DFT results

Compound	Symmetry	Case	Theory	Remark	Result	measured
layered hexagonal (held flat) Al0.75Sc0.25N with Ca on 6.25% of the cation sites and compensating vacancies on 2.08% of the N sites	-	stress-free, one quasi-random Al33Sc12Ca3N47 cell	r²SCAN+rVV10	not checked against measurements	cell length a 3.441 Å; c lattice parameter 4.298 Å	-
rock salt AlN with Ge on 12.5% of the cation sites and compensating vacancies on 4.17% of the cation sites	-	stress-free, one quasi-random Al40Ge6N48 cell	r²SCAN+rVV10	not checked against measurements	cell length a 4.050 Å	-
anatase TiO2 with 2 La for Ti and 2 F for O in 8 formula units	-	lowest arrangement found, stress-free, space group P-1, the ideal anatase cell's axes a ≤ b	LDA	not checked against measurements; the anatase cell is partly reconstructed	a-axis length 3.695 Å; cell parameter along the b axis 3.757 Å; unit cell parameter c 10.891 Å; volume per formula unit 37.42 Å^3; largest absolute difference between a cell angle and 90° 7.9 °	-
rutile cell of 8 TiO2 formula units in which hafnium replaces 1 of the titanium atoms	-	stress-free, space group C2/m, the ideal rutile cell's axes a ≤ b	PBEsol	not checked against measurements	a-axis length 4.631 Å; cell parameter along the b axis 4.631 Å; unit cell parameter c 2.977 Å; volume per formula unit 31.92 Å^3; largest absolute difference between a cell angle and 90° 0.7 °	-
polar orthorhombic Hf0.5Zr0.5O2 doped with 6.25% Y (cation-site basis) with both compensating (1.56%) and uncompensated (3.12%) vacancies on the O sites	-	stress-free, one quasi-random Hf15Zr15Y2O61 cell	LDA	not checked against measurements	cell length a 5.206 Å; unit-cell edge b 5.009 Å; c lattice parameter 5.026 Å	-
Au2HfAl	Fm-3m	-	RPBE	the lattice has imaginary phonons at 295 K in one or more functionals	cell length a 6.669 Å	a = 6.55 Å (Cu2AlMn type, from two-phase alloy of this nominal composition, X-ray powder diffraction)
rutile-type TiO2 with 2 substitutional Al on the Ti sublattice and 1 vacancy on the O sublattice per 8-formula-unit cell	-	lowest arrangement found, (101) film clamped to the lattice of IrO2, space group P1, the ideal rutile cell's axes	LDA	not checked against measurements	a-axis length 4.561 Å; cell parameter along the b axis 4.440 Å; unit cell parameter c 2.932 Å; volume per formula unit 29.67 Å^3; largest absolute difference between a cell angle and 90° 1.6 °	-
perovskite-type SrTiO3	-	(111) film clamped to the lattice of SrIrO3, space group Cc, pseudocubic axes a ≤ b ≤ c	r²SCAN+rVV10	not checked against measurements	a-axis length 3.913 Å; cell parameter along the b axis 3.916 Å; unit cell parameter c 3.916 Å; volume per formula unit 59.99 Å^3; average M–X–M angle between connected octahedra 173.0 °; largest absolute difference between a cell angle and 90° 0.6 °	-
polar orthorhombic (Pca21) ZrO2 with Al on 6.25% of the cation sites and F on 3.12% of the anion sites	-	stress-free, one quasi-random Zr30Al2O62F2 cell	LDA	not checked against measurements	cell length a 5.212 Å; unit-cell edge b 4.999 Å; c lattice parameter 5.021 Å	-
zinc blende GaN with Sc on 8.33% of the cation sites	-	stress-free, one quasi-random Ga44Sc4N48 cell	r²SCAN+rVV10	-	cell length a 4.521 Å	-
wz-Ga0.75Sc0.25N with a cation-site Y concentration of 8.33%	-	stress-free, one quasi-random Ga32Sc12Y4N48 cell	LDA	not checked against measurements	cell length a 3.298 Å; c lattice parameter 5.147 Å	-
C54 TiSi2	Fddd	with a the shortest axis and c the longest	RPBE	-	cell length a 4.8357 Å; unit-cell edge length b 8.3207 Å; unit-cell parameter c 8.6121 Å	a = 4.8, b = 8.268, c = 8.552 Å (diffraction, on the paper's own axes)
wurtzite Al0.75Sc0.25N with Si on 6.25% of the cation sites and compensating vacancies on 2.08% of the cation sites	-	(0001) film at -3% biaxial strain, one quasi-random Al32Sc12Si3N48 cell	PBEsol	not checked against measurements	cell length a 3.122 Å; c lattice parameter 5.132 Å	-
layered hexagonal Al0.75Sc0.25N with Zr donors on 6.25% of the cation sublattice and compensating metal-site vacancies on 2.08% of it, flat layers imposed	-	stress-free, one quasi-random Al32Sc12Zr3N48 cell	r2SCAN	not checked against measurements	cell length a 3.431 Å; c lattice parameter 4.312 Å	-
AlN with 27.1% cation-site Sc doping in the layered-hexagonal (h-BN-type) phase, layers held planar	-	clamped to the wurtzite phase's (0001) plane at 0% biaxial strain, one quasi-random Al35Sc13N48 cell	r²SCAN+rVV10	not checked against measurements	cell length a 3.229 Å; c lattice parameter 4.469 Å	-
Mg-Hf co-doped wurtzite GaN with 8.33% Mg and 8.33% Hf on the cation sites	-	(0001) film at -2% biaxial strain, one quasi-random Ga40Mg4Hf4N48 cell	r²SCAN+rVV10	not checked against measurements	cell length a 3.164 Å; c lattice parameter 5.258 Å	-
anatase TiO2 with 2 Ga for Ti and 1 O vacancy in 16 formula units	-	lowest arrangement found, stress-free, space group P2/m, the ideal anatase cell's axes a ≤ b	LDA	not checked against measurements; its symmetry isn't settled	a-axis length 3.701 Å; cell parameter along the b axis 3.778 Å; unit cell parameter c 9.652 Å; volume per formula unit 33.73 Å^3; largest absolute difference between a cell angle and 90° 0.6 °	-
AlN with 6.25% cation-site B doping in the layered-hexagonal (h-BN-type) phase, layers held planar	-	stress-free, one quasi-random Al45B3N48 cell	LDA	not checked against measurements	cell length a 3.214 Å; c lattice parameter 4.195 Å	-
Mg	Im-3m	-	r2SCAN	the lattice has imaginary phonons at 295 K in one or more functionals	cell length a 3.5573 Å	-
wurtzite GaN with Sc on 8.33% of the cation sites	-	(0001) film at -3% biaxial strain, one quasi-random Ga44Sc4N48 cell	r²SCAN+rVV10	not checked against measurements	cell length a 3.109 Å; c lattice parameter 5.283 Å	-
L21 LuCu2In	-	-	RPBE	-	cell length a 6.648 Å	a = 6.509 Å (MnCu2Al type)
polar orthorhombic (Pca21) HfO2 with Ca on 6.25% of the cation sites and compensating vacancies on 3.12% of the O sites	-	(111) film at -2% biaxial strain, one quasi-random Hf30Ca2O62 cell	r²SCAN+rVV10	not checked against measurements	cell length a 5.197 Å; unit-cell edge b 4.986 Å; c lattice parameter 5.057 Å	-
LuRu2Si2	I4/mmm	-	r2SCAN	-	cell length a 4.139 Å; unit-cell parameter c 9.406 Å	a = 4.136, c = 9.417 Å (diffraction)
HfIr3B4	P63/m	-	r2SCAN	-	cell length a 7.577 Å; unit-cell parameter c 3.510 Å	a = 7.548, c = 3.487 Å